Calculated properties

Q: What does DFT (PBEsol) give for I2Mn [P-3m1]?
A: The a-axis lattice constant is 4.052 Å and the lattice parameter c is 6.884 Å.
When it is measured, a = 4.16, c = 6.82 Å (CdI2 type).

Task: estimate the rVV10 result for Si3Y5 [P63/mcm].
Answer: a-axis lattice constant 8.474 Å and lattice parameter c 6.393 Å
Experiment gives Si3Y5 (P63/mcm) a = 8.403, c = 6.303 Å.

Q: What does PBE+D3 give for fluorite-type H2Ti?
A: The a-axis lattice constant is 4.356 Å.
In experiments on it, a = 4.454 Å (high-temperature form, above 37 C).

Q: What does r²SCAN0 give for pyrochlore O7Ti2Y2?
A: The a-axis lattice constant is 10.037 Å.
Experimentally, O7Ti2Y2 (Fd-3m) has a = 10.09 Å (pyrochlore, X-ray diffraction).

Q: What does rVV10 give for low-temperature GeS2 [Fdd2]?
A: The a-axis lattice constant is 11.971 Å, the b-axis length is 22.841 Å and the lattice parameter c is 6.819 Å.
As measured, it has a = 11.66, b = 22.34, c = 6.86 Å (diffraction, on the paper's own axes).

Task: estimate the r²SCAN+D3 result for BaCuFTe [P4/nmm].
Answer: a-axis lattice constant 4.400 Å and lattice parameter c 9.321 Å
As measured, it has a = 4.43, c = 9.371 Å (cell quoted from ICSD entry 245624).

Q: What does vdW-DF2 give for LiN3 [C2/m]?
A: The a-axis lattice constant is 5.654 Å, the b-axis length is 3.346 Å, the lattice parameter c is 4.984 Å and the unit-cell angle β is 106.68 degrees.
Measurements on it find a = 5.627, b = 3.319, c = 4.979 Å (on the paper's own axes).

Q: What does rev-vdW-DF2 give for NiPS3 [C2/m]?
A: The a-axis lattice constant is 5.793 Å, the b-axis length is 10.037 Å, the lattice parameter c is 6.528 Å and the unit-cell angle β is 106.78 degrees.
Experimentally, NiPS3 (C2/m) has a = 5.815, b = 10.087, c = 6.627 Å (monoclinic layered, powder XRD, on the paper's own axes).

Q: What does PBE+D3 give for rock-salt SY [Fm-3m]?
A: The a-axis lattice constant is 5.467 Å.
When SY (Fm-3m) is measured, a = 5.466 Å.

Q: What does revTPSS give for joegoldsteinite (Cr2MnS4)?
A: The a-axis lattice constant is 10.028 Å.
As measured, Cr2MnS4 (Fd-3m) has a = 10.129 Å (spinel).

Task: estimate the B3LYP result for Cs2Hg6S7 [P42nm].
Answer: a-axis lattice constant 14.553 Å and lattice parameter c 4.307 Å
Experimentally, it has a = 13.958, c = 4.159 Å (tetragonal).

Task: estimate the r²SCAN+D3 result for cubic double perovskite Ba2O6TaYb.
Answer: a-axis lattice constant 8.376 Å
In the lab, it shows a = 8.39 Å (diffraction).